Formula, Symmetry, System, Method, Result, measured
WMoS₄, Pmma, "S-site P (P_S) (next to 1 Mo and 2 W), 1 in every 16 substituted", r2SCAN+D3(BJ), theoretical largest energy gap near the Fermi level 0.567 eV; theoretical electronic gap between occupied and empty levels 0.000 eV, "undoped WMoS4 (alloy, P63/mmc): band gap 1.4 eV (photoluminescence at ambient conditions)"
magnesium fluoride, Imma, "neutral F vacancy (V_F) (3-fold site), periodic cell with 24 atoms", HSE06@PBE, theoretical largest energy gap near the Fermi level 6.415 eV; theoretical electronic gap between occupied and empty levels 1.297 eV; total spin moment ms of the cell 1 μ_B; largest on-site spin moment 0.034 μ_B, undoped MgF2 (P42/mnm): band gap 12.2 eV
Cd₂SeTe, R3m, "neutral Te vacancy (V_Te) (site 2 of 2), periodic cell with 32 atoms", DFT-PBEsol, theoretical largest energy gap near the Fermi level 0.242 eV, -
SnSi₅Ge₆, Pmm2, "neutral Si self-interstitial (Siᵢ), periodic cell with 24 atoms", GFN1-xTB (tight binding), theoretical largest energy gap near the Fermi level 0.213 eV; theoretical electronic gap between occupied and empty levels 0.000 eV, -